We ran LDA on ScInN2 (R3m) (biaxial ε∥ = +0.8%, (0001) plane) and found that its cell volume per atom is 14.6 Å3/atom.

We ran PBEsol on NaAlSi (P4/nmm) and found that its cell parameter a is 4.106 Å, its length of lattice vector c is 7.302 Å, its mass per unit volume is 2.106 g/cm³ and its average distance from each atom to its closest neighbor is 2.745 Å. Measurements on it find a = 4.125, c = 7.368 Å (tetragonal anti-PbFCl type, single crystal, single-crystal X-ray diffraction).